{"formula": "ZrPtSi", "sg": "Pnma", "xc": "r²SCAN", "cell length a [angstrom]": 6.630, "unit-cell parameter b [angstrom]": 3.913, "unit cell dimension c [angstrom]": 7.566, "calculated density [g/cc]": 10.64, "average nearest-neighbor distance [angstrom]": 2.579, "average bond length from Si to its 9 closest atoms [angstrom]": 2.670, "observed": "a = 6.597, b = 3.902, c = 7.54 Å (powder XRD, on the paper's own axes)"}